Calculated properties

LDA run on rock-salt PbSe in Fm-3m finished: polycrystalline longitudinal elastic wave velocity v_l = 3.441 km s⁻¹, transverse wave speed c_T in a polycrystalline solid = 1.944 km s⁻¹, θ_D from elastic constants = 213.3 K [experiment: longitudinal speed of sound 3220 m/s (NaCl type), transverse speed of sound 1750 m/s, or 1.75 km/s (300 K, ultrasonic pulse-echo), Debye temperature 138 K (200 K, calorimetric)]
PBEsol run on NaZnP in F-43m finished: CBM effective mass = 0.06 m₀
PBEsol run on gamma AlTi, at 6 GPa finished: lattice parameter along the a axis = 2.756 angstrom, cell parameter along the c axis = 3.969 angstrom, crystal density = 4.123 g/cc, mean nearest-neighbour (NN) spacing = 2.756 angstrom, shortest Al–neighbor distance in the first coordination shell = 2.756 angstrom, longest Al–neighbour distance in the first coordination sphere = 2.781 angstrom [experiment: AlTi (tetragonal P4/mmm): a = 2.826, c = 4.074 Å (phase in multiphase Dy-doped Ti-Al alloy, XRD Rietveld refinement); AlTi (γ, tetragonal, P4/mmm) at ambient pressure: density 3.84 g/cm³]
PET-MAD-S 1.6 (machine-learned potential) run on Au-Cu-In compound AuCuIn2 in P-3m1 finished: frequency of the lowest Γ-point optical mode (negative values denote imaginary frequencies) = 79.73 cm^-1
PBEsol run on K4HgP2 (potassium mercury phosphide) in R-3m finished: compression modulus = 18 GPa
PBEsol run on Pd-Cd compound Pd2Cd3 in P-3m1 finished: density of states within about 0.2 eV of the Fermi energy = 0.382 states/eV per atom, G_VRH = 24.39 GPa, isotropic Young's modulus in the Voigt–Reuss–Hill (VRH) scheme = 67.77 GPa, C11 = 138.4 GPa, C12 = 91.96 GPa, C13 = 67.44 GPa
PET-OMAD-S (machine-learned potential) run on half-Heusler NiLuSb finished: G_VRH = 54.21 GPa, isotropic Young's modulus in the Voigt–Reuss–Hill (VRH) scheme = 139.2 GPa, C11 = 205.3 GPa, C12 = 57.95 GPa, C44 = 44.07 GPa, Poisson's ratio (Voigt–Reuss–Hill average) = 0.283
LDA run on Sc2InN3 in Immm finished: atomic volume = 11.4 Å3/atom
PBEsol run on BeZnSe2 (beryllium zinc selenide) in R3m, +1% biaxial strain in the (0001) plane finished: lattice parameter along the a axis = 3.848 angstrom, cell parameter along the c axis = 18.65 angstrom, crystal density = 4.840 g/cc, mean nearest-neighbour (NN) spacing = 2.286 angstrom, shortest Zn–neighbor distance in the first coordination shell = 2.403 angstrom, longest Zn–neighbour distance in the first coordination sphere = 2.430 angstrom
LDA run on HgCd2S3 (mercury cadmium sulfide) in P3m1 finished: calculated E_g = 0.26 eV
PBEsol run on Hf-Ti-Ni-Sn compound Hf3TiNi4Sn4 in P-43m finished: ΔE_f = -0.66 eV atom⁻¹
PBEsol run on wurtzite ZnS in P63mc finished: atomic volume = 19.2 Å3/atom [experiment: volume 19.81 Å³/atom (diffraction)]
PBEsol run on 2H-AlN, -0.75% biaxial strain in the (0001) plane finished: strain along the (0001) plane normal = 0.443 %
LDA run on MgHgS2 (magnesium mercury sulfide) in P-4m2 finished: CBM effective mass = 0.14 m₀
PBEsol run on famatinite Cu3SbS4 in I-42m, at 8 GPa finished: density of states within about 0.2 eV of the Fermi energy = 0.177 states/eV per atom
PET-OMAD-S (machine-learned potential) run on AlB2-type TiB2 in P6/mmm finished: C44 = 238.8 GPa, Poisson's ratio (Voigt–Reuss–Hill average) = 0.118, polycrystalline longitudinal elastic wave velocity v_l = 11.17 km s⁻¹, transverse wave speed c_T in a polycrystalline solid = 7.353 km s⁻¹, θ_D from elastic constants = 1180 K [experiment: C44 260 GPa (single crystal, dynamic resonance), Poisson's ratio 0.11 (AlB2 type), longitudinal speed of sound 10.79 km/s (ceramic, sample density 4.36 g/cm3), transverse speed of sound 7000 m/s, or 7 km/s (ceramic), Debye temperature 820 K (calorimetric, low temperature, acoustic modes only convention, low-temperature heat capacity)]
PET-OMAD-S (machine-learned potential) run on 3R-CaGe2 finished: atomic volume = 23.4 Å3/atom
PBEsol run on CaNi2P2 (calcium nickel phosphide) in I4/mmm, on the lattice of LaNi2P2 finished: density of states within about 0.2 eV of the Fermi energy = 0.472 states/eV per atom
PBEsol run on Ba2ZnN2 (barium zinc nitride) in I4/mmm finished: C33 = 135.2 GPa, C44 = 14.74 GPa, Poisson's ratio (Voigt–Reuss–Hill average) = 0.315, polycrystalline longitudinal elastic wave velocity v_l = 4.095 km s⁻¹, transverse wave speed c_T in a polycrystalline solid = 2.127 km s⁻¹, θ_D from elastic constants = 253.2 K
PBEsol run on Lu-Al compound LuAl2 in Fd-3m, on the lattice of LaAl2 finished: density of states within about 0.2 eV of the Fermi energy = 0.611 states/eV per atom, intraband plasma frequency ω_p (isotropic average) = 4.343 eV, ρ_0λ averaged over transport directions = 13.82 10⁻¹⁶ Ω m²
GLLB-SC run on AlSrGeH in P3m1, +2% biaxial strain in the (0001) plane finished: harmonic mean of the directional hole effective masses = 1.153 m₀
PBE run on parascandolaite (MgKF3) (remark: without LO-TO splitting) finished: highest-frequency Γ mode without LO–TO splitting = 428 cm^-1 [experiment: highest zone-centre phonon 456.7 cm⁻¹ (single crystal, infrared reflectivity at room temperature)]
PBEsol run on SnGe (tin germanide) in F-43m finished: compression modulus = 53 GPa
PBEsol+SOC run on Y-Ag-Sn compound YAgSn in P63mc finished: density of states within about 0.2 eV of the Fermi energy = 0.169 states/eV per atom
PBEsol run on half-Heusler AlLiSi finished: calculated E_g = 0.00 eV
PBEsol run on InGaAs2 in R3m, on the lattice of InGaP2 (remark: doubtful: the gap is so narrow that the bands may be inverted) finished: harmonic mean of the directional hole effective masses = 0.067 m₀
PBEsol run on C in Fd-3m, -1% biaxial strain in the (001) plane finished: crystal density = 3.608 g/cc, mean nearest-neighbour (NN) spacing = 1.531 angstrom, shortest C–neighbor distance in the first coordination shell = 1.531 angstrom, longest C–neighbour distance in the first coordination sphere = 1.531 angstrom, strain along the (001) plane normal = 0.267 % [experiment: unstrained C (diamond (bort), Fd-3m): density 3.5 g/cm³]
MACE-MPA-0 (machine-learned potential) run on Ti-Cd compound Ti2Cd in I4/mmm, +0.8% biaxial strain in the (001) plane finished: atomic volume = 18.4 Å3/atom [experiment: unstrained Ti2Cd (I4/mmm): volume 18.36 Å³/atom (diffraction)]
PBEsol run on Ni-Cu-Al compound NiCuAl2 in P4/mmm finished: resistivity ρ at 300 K = 6.2 μΩ-cm
optB88-vdW run on bcc Ta, +2% biaxial strain in the (001) plane finished: density of states within about 0.2 eV of the Fermi energy = 1.409 states/eV per atom, ⟨v_F⟩ = 5.702 10⁵ m/s, intraband plasma frequency ω_p (isotropic average) = 8.782 eV, bare in-plane plasma frequency ω_p,ab = 8.613 eV, ω_p ∥ c = 9.110 eV, ρ_0λ averaged over transport directions = 4.242 10⁻¹⁶ Ω m² [experiment: unstrained Ta (Im-3m): plasma energy 6.2 eV, plasma energy 7.2 eV (295 K, Drude fit)]
PBEsol run on CsCl-type ZrRu finished: crystal density = 9.460 g/cc, mean nearest-neighbour (NN) spacing = 2.799 angstrom, lattice parameter along the a axis = 3.232 angstrom, ⟨d⟩ from the Zr site to its 8 NNs = 2.799 angstrom [experiment: a = 3.253 Å (diffraction)]
r2SCAN run on rock-salt CaSe, at 3 GPa finished: atomic volume = 24.9 Å3/atom